DFT results

crystal & symmetry & system & method & result & experiment \\
\hline
tetragonal indium vanadate & No. 88 & - & HISS & average volume per atom 11 Å^3/atom & InVO4 (Cmcm): volume = 13.53 Å³/atom (diffraction) \\
trigonal HfSeTe & No. 156 & under biaxial strain of +3% in the (0001) plane, other dimensions fixed & SCAN+rVV10 & strain energy per atom 15.21 meV per atom; average in-plane stress (σxx + σyy)/2 (tensile > 0) 3.059 GPa & - \\
monoclinic K3TaSe3S & No. 8 & - & HSEsol & average volume per atom 32 Å^3/atom & - \\
tetragonal TaMo4 & No. 87 & +1.2% (001) biaxial strain & r2SCAN meta-GGA & lattice parameter a 7.191 angstrom; cell parameter along the c axis 3.153 angstrom; density 11.50 g/cm^3; ⟨dNN⟩ 2.754 angstrom; shortest Mo–X distance (X in the first shell) 2.745 angstrom; distance from Mo to its farthest first-shell neighbor 2.790 angstrom & - \\